DFT results

Within revTPSS, the Fe-Co-Ni compound Fe2CoNi (space group P4/mmm) is found to have a net magnetic moment of 2.0 μB/atom. CrNbS4 (chromium niobium sulfide) (space group Cmmm) was studied in LDA, where its net magnetic moment equals 0.4 μB/atom. Pb4MnS2Te3 (space group C2/m) (+3% biaxial strain parallel to (001), zero out-of-plane strain) was studied in PBE, where its net magnetic moment equals 0.5 μB/atom. Within r2SCAN, Ni2PbSb3O8 (space group Ama2) is found to have a net magnetic moment of 0.0 μB/atom. Within r2SCAN, MgMn9Zn2O16 (magnesium manganese zinc oxide) (space group C2) is found to have a net magnetic moment of 0.2 μB/atom. Within HSE06@PBE, Cs2MoNaF6 (cesium molybdenum sodium fluoride) (space group Fm-3m) (ε_biax = -1.2% in the (111) plane) is found to have a net magnetic moment of 0.3 μB/atom. MoVS4 (molybdenum vanadium sulfide) (space group P-6m2) (uniaxial strain ε = +2% along [1-100]) was studied in rev-vdW-DF2, where its net magnetic moment equals 0.1 μB/atom. CoPtNi (space group Imm2) (-2% biaxial strain in the (001) plane) was studied in PBEsol, where its net magnetic moment equals 0.9 μB/atom. WV3O8 (tungsten vanadium oxide) (space group Pmmm) was studied in PBE, where its net magnetic moment equals 0.3 μB/atom. HfZr2VS8 (hafnium zirconium vanadium sulfide) (space group P3m1) was studied in vdW-DF-C09, where its net magnetic moment equals 0.1 μB/atom. the Co-Ni-Cu compound CoNiCu (space group Cm) (uniaxial strain ε = -3% along [010]) was studied in PBEsol, where its net magnetic moment equals 0.7 μB/atom. MgCoO2 (magnesium cobalt oxide) (space group Cm) was studied in HSE06 (remark: not the ground state), where its net magnetic moment equals 0.8 μB/atom. Within r2SCAN, K2Fe2V4O13 (potassium iron vanadium oxide) (space group C2/m) is found to have a net magnetic moment of 0.0 μB/atom. CoSnS3 (space group R3c) (spins ferromagnetic) was studied in PBEsol, where its net magnetic moment equals 0.2 μB/atom. Fe3Co3Si2 (space group R3m) was studied in LDA, where its net magnetic moment equals 1.3 μB/atom. When Fe1.5Co1.5Si (alloy, Fm-3m) is measured, the saturation moment per atom is 1.405 μB (1.8 K, SQUID magnetometry). Within PBEsol, Ce2NAs (space group P3m1) is found to have a net magnetic moment of 0.5 μB/atom.